LaMn2Ge2 [I4/mmm, #139]; PBEsol+DMFT at 600 K with a fixed double counting, paramagnetic; theoretical paramagnetic-phase band gap from dynamical mean-field theory: 0.0 eV; highest DMFT-calculated instantaneous local moment along the quantization axis: 3.54 Bohr magnetons; largest screened local moment along one axis from paramagnetic DMFT: 3.3 Bohr magnetons
VFe2 [I4/mmm], double counting: fixed, kelvin: 600; PBEsol+DMFT at 600 K with a fixed double counting, paramagnetic; theoretical paramagnetic-phase band gap from dynamical mean-field theory: 0.0 eV; mass enhancement m*/m from DFT+DMFT: 3.4; γ per formula unit (DMFT): 107.5 mJ/(mol K²); largest screened local moment along one axis from paramagnetic DMFT: 1.4 Bohr magnetons; highest DMFT-calculated instantaneous local moment along the quantization axis: 2.14 Bohr magnetons
CaCu3Ir4O12 [Im-3], double counting: following, kelvin: 600; PBEsol+DMFT at 600 K, paramagnetic; theoretical paramagnetic-phase band gap from dynamical mean-field theory: 0.0 eV; mass enhancement m*/m from DFT+DMFT: 1.0; γ per formula unit (DMFT): 46.6 mJ/(mol K²); largest screened local moment along one axis from paramagnetic DMFT: 0.0 Bohr magnetons; highest DMFT-calculated instantaneous local moment along the quantization axis: 0.27 Bohr magnetons
FeBe3 [R-3m], double counting: fixed, kelvin: 600; PBEsol+DMFT at 600 K with a fixed double counting, paramagnetic; theoretical paramagnetic-phase band gap from dynamical mean-field theory: 0.0 eV; mass enhancement m*/m from DFT+DMFT: 1.7; γ per formula unit (DMFT): 9.7 mJ/(mol K²); largest screened local moment along one axis from paramagnetic DMFT: 0.8 Bohr magnetons; highest DMFT-calculated instantaneous local moment along the quantization axis: 1.68 Bohr magnetons
VFeNi2 [P4/mmm, #123], double counting: fixed, kelvin: 600; PBEsol+DMFT at 600 K with a fixed double counting, paramagnetic; theoretical paramagnetic-phase band gap from dynamical mean-field theory: 0.0 eV; mass enhancement m*/m from DFT+DMFT: 1.7; γ per formula unit (DMFT): 24.7 mJ/(mol K²); largest screened local moment along one axis from paramagnetic DMFT: 0.8 Bohr magnetons; highest DMFT-calculated instantaneous local moment along the quantization axis: 1.95 Bohr magnetons
ThMgCo4 [F-43m, #216], double counting: fixed, kelvin: 600; PBEsol+DMFT at 600 K with a fixed double counting, paramagnetic; theoretical paramagnetic-phase band gap from dynamical mean-field theory: 0.0 eV; mass enhancement m*/m from DFT+DMFT: 1.9; γ per formula unit (DMFT): 40.1 mJ/(mol K²); largest screened local moment along one axis from paramagnetic DMFT: 0.5 Bohr magnetons; highest DMFT-calculated instantaneous local moment along the quantization axis: 1.51 Bohr magnetons
Na2FeO3 [C2, #5], double counting: following, kelvin: 600; PBEsol+DMFT at 600 K, paramagnetic; theoretical paramagnetic-phase band gap from dynamical mean-field theory: 1.3 eV; largest screened local moment along one axis from paramagnetic DMFT: 4.6 Bohr magnetons; highest DMFT-calculated instantaneous local moment along the quantization axis: 4.65 Bohr magnetons
Cr3O5 [C2/c, #15], double counting: following, kelvin: 600; PBEsol+DMFT at 600 K, paramagnetic; theoretical paramagnetic-phase band gap from dynamical mean-field theory: 0.0 eV; largest screened local moment along one axis from paramagnetic DMFT: 2.7 Bohr magnetons; highest DMFT-calculated instantaneous local moment along the quantization axis: 2.92 Bohr magnetons
LuFe2SiC [Cmcm, #63], double counting: fixed, kelvin: 600; PBEsol+DMFT at 600 K with a fixed double counting, paramagnetic; theoretical paramagnetic-phase band gap from dynamical mean-field theory: 0.0 eV; mass enhancement m*/m from DFT+DMFT: 1.7; γ per formula unit (DMFT): 23.3 mJ/(mol K²); largest screened local moment along one axis from paramagnetic DMFT: 0.6 Bohr magnetons; highest DMFT-calculated instantaneous local moment along the quantization axis: 1.81 Bohr magnetons
Mn2CrSe3 [P6_3/mcm, #193], double counting: following, kelvin: 600; PBEsol+DMFT at 600 K, paramagnetic; theoretical paramagnetic-phase band gap from dynamical mean-field theory: 0.0 eV; largest screened local moment along one axis from paramagnetic DMFT: 4.7 Bohr magnetons; highest DMFT-calculated instantaneous local moment along the quantization axis: 4.75 Bohr magnetons
K2CoMnS4 [C2, #5], double counting: fixed, kelvin: 600; PBEsol+DMFT at 600 K with a fixed double counting, paramagnetic; theoretical paramagnetic-phase band gap from dynamical mean-field theory: 0.0 eV; largest screened local moment along one axis from paramagnetic DMFT: 2.3 Bohr magnetons; highest DMFT-calculated instantaneous local moment along the quantization axis: 2.85 Bohr magnetons
MnBr2 [P-3m1, #164], double counting: following, kelvin: 600; PBEsol+DMFT at 600 K, paramagnetic; theoretical paramagnetic-phase band gap from dynamical mean-field theory: 4.4 eV; largest screened local moment along one axis from paramagnetic DMFT: 4.9 Bohr magnetons; highest DMFT-calculated instantaneous local moment along the quantization axis: 4.87 Bohr magnetons; vs experiment: MnBr2 (P-3m1): band gap = 4.4 eV (film, 1 layer, 1.7 K, scanning tunnelling spectroscopy)
perovskite SrCrO3, double counting: following, kelvin: 600; PBEsol+DMFT at 600 K, paramagnetic; theoretical paramagnetic-phase band gap from dynamical mean-field theory: 0.0 eV; mass enhancement m*/m from DFT+DMFT: 3.2; γ per formula unit (DMFT): 24.4 mJ/(mol K²); largest screened local moment along one axis from paramagnetic DMFT: 1.6 Bohr magnetons; highest DMFT-calculated instantaneous local moment along the quantization axis: 2.25 Bohr magnetons
CsNiO2 [C2/m], double counting: following, kelvin: 600; PBEsol+DMFT at 600 K, paramagnetic; theoretical paramagnetic-phase band gap from dynamical mean-field theory: 1.7 eV; largest screened local moment along one axis from paramagnetic DMFT: 1.1 Bohr magnetons; highest DMFT-calculated instantaneous local moment along the quantization axis: 1.35 Bohr magnetons
Ba3TiTc2O9 [P4/mmm, #123], double counting: following, kelvin: 600; PBEsol+DMFT at 600 K, paramagnetic; theoretical paramagnetic-phase band gap from dynamical mean-field theory: 0.9 eV; largest screened local moment along one axis from paramagnetic DMFT: 2.5 Bohr magnetons; highest DMFT-calculated instantaneous local moment along the quantization axis: 2.75 Bohr magnetons
tetragonal spinel CoV2O4, double counting: fixed, kelvin: 600; PBEsol+DMFT at 600 K with a fixed double counting, paramagnetic; theoretical paramagnetic-phase band gap from dynamical mean-field theory: 0.3 eV; largest screened local moment along one axis from paramagnetic DMFT: 2.8 Bohr magnetons; highest DMFT-calculated instantaneous local moment along the quantization axis: 2.81 Bohr magnetons
Na3FeO4 [C2/c, #15], double counting: following, kelvin: 600; PBEsol+DMFT at 600 K, paramagnetic; theoretical paramagnetic-phase band gap from dynamical mean-field theory: 1.8 eV; largest screened local moment along one axis from paramagnetic DMFT: 2.9 Bohr magnetons; highest DMFT-calculated instantaneous local moment along the quantization axis: 3.20 Bohr magnetons
Hf2Co5NiB2 [P4/mbm, #127], double counting: fixed, kelvin: 600; PBEsol+DMFT at 600 K with a fixed double counting, paramagnetic; theoretical paramagnetic-phase band gap from dynamical mean-field theory: 0.0 eV; mass enhancement m*/m from DFT+DMFT: 1.6; γ per formula unit (DMFT): 39.2 mJ/(mol K²); largest screened local moment along one axis from paramagnetic DMFT: 0.3 Bohr magnetons; highest DMFT-calculated instantaneous local moment along the quantization axis: 1.45 Bohr magnetons
γ′-Fe4N [Pm-3m], double counting: fixed, kelvin: 600; PBEsol+DMFT at 600 K with a fixed double counting, paramagnetic; theoretical paramagnetic-phase band gap from dynamical mean-field theory: 0.0 eV; largest screened local moment along one axis from paramagnetic DMFT: 2.7 Bohr magnetons; highest DMFT-calculated instantaneous local moment along the quantization axis: 2.90 Bohr magnetons
LaAc3Fe4O12 [Im-3, #204], double counting: following, kelvin: 600; PBEsol+DMFT at 600 K, paramagnetic; theoretical paramagnetic-phase band gap from dynamical mean-field theory: 2.3 eV; largest screened local moment along one axis from paramagnetic DMFT: 4.6 Bohr magnetons; highest DMFT-calculated instantaneous local moment along the quantization axis: 4.64 Bohr magnetons
YFeI [P-3m1], double counting: following, kelvin: 600; PBEsol+DMFT at 600 K, paramagnetic; theoretical paramagnetic-phase band gap from dynamical mean-field theory: 0.0 eV; mass enhancement m*/m from DFT+DMFT: 1.9; γ per formula unit (DMFT): 14.0 mJ/(mol K²); largest screened local moment along one axis from paramagnetic DMFT: 0.7 Bohr magnetons; highest DMFT-calculated instantaneous local moment along the quantization axis: 1.92 Bohr magnetons
Ni2PdSe2 [I4/mmm]; PBEsol+DMFT at 600 K with a fixed double counting, paramagnetic; theoretical paramagnetic-phase band gap from dynamical mean-field theory: 0.0 eV; mass enhancement m*/m from DFT+DMFT: 1.5; γ per formula unit (DMFT): 12.5 mJ/(mol K²); highest DMFT-calculated instantaneous local moment along the quantization axis: 1.05 Bohr magnetons; largest screened local moment along one axis from paramagnetic DMFT: 0.2 Bohr magnetons
Mn2Be [I4/mcm, #140], double counting: fixed, kelvin: 600; PBEsol+DMFT at 600 K with a fixed double counting, paramagnetic; theoretical paramagnetic-phase band gap from dynamical mean-field theory: 0.0 eV; largest screened local moment along one axis from paramagnetic DMFT: 2.6 Bohr magnetons; highest DMFT-calculated instantaneous local moment along the quantization axis: 3.05 Bohr magnetons
AgMnF3 [R-3c, #167], double counting: following, kelvin: 600; PBEsol+DMFT at 600 K, paramagnetic; theoretical paramagnetic-phase band gap from dynamical mean-field theory: 2.6 eV; largest screened local moment along one axis from paramagnetic DMFT: 4.9 Bohr magnetons; highest DMFT-calculated instantaneous local moment along the quantization axis: 4.92 Bohr magnetons